DFT results

chromium selenide CrSe2 [P-3m1, No. 164]
functional: HSE06
calculated energy gap: 0.0 eV
experiment: CrSe2 (1H (trigonal prismatic) monolayer, P63/mmc): band gap 0.75 eV (monolayer, film, nanostructure, scanning tunneling spectroscopy)

potassium palladium mercury chloride K2PdHg2Cl8 [C2/m, No. 12]
functional: PBEsol
calculated energy gap: 1.7 eV

rubidium indium selenide RbInSe2 [C2/m, No. 12]
functional: MN15
calculated energy gap: 2.9 eV

potassium bismuth selenide KBiSe2 [R3m, No. 160], (11-20) surface plane, 6.3 Å thick film
functional: HSE06
calculated energy gap: 1.8 eV
experiment: KBiSe2 (R-3m): optical gap 1.09 eV (at room temperature, by diffuse reflectance, on a powder)

Sc-Pd-In compound Sc4PdIn3 [P4/mmm, No. 123], (1 1 0) surface plane, 4.6 Å thick film
functional: HSE06
calculated energy gap: 0.0 eV

AgSbS2 [P2/c, No. 13]
functional: HSEsol
calculated energy gap: 1.3 eV
experiment: AgSbS2 (phase not stated): band gap 1.72 eV

In3Al2P5 [C2], (100) surface, 9.0 Å film
functional: HSE06
calculated energy gap: 0.6 eV
experiment: In3Al2P5 (alloy, P63mc): band gap 2.23 eV (nanostructure, 300 K, photoluminescence)

ZrPd2Zn2, (100) film, about 11 Å thick (on the ordered crystal's own axes), with Ni for the outermost Pd
functional: r2SCAN
calculated energy gap: 0.0 eV

Ba-Cu-Ga compound BaCuGa2 [Cmcm, No. 63]
functional: WC
calculated energy gap: 0.0 eV

Zr2NiAsP (11-20) surface [P63/mmc, No. 194], 5.7 Å thick film
functional: HSE12
calculated energy gap: 0.0 eV

lithium barium strontium phosphide Li2BaSrP2 [C2/m, No. 12]
functional: HSE06
calculated energy gap: 1.6 eV

CrMoAs2 [Pmc21]
functional: r2SCAN
calculated energy gap: 0.0 eV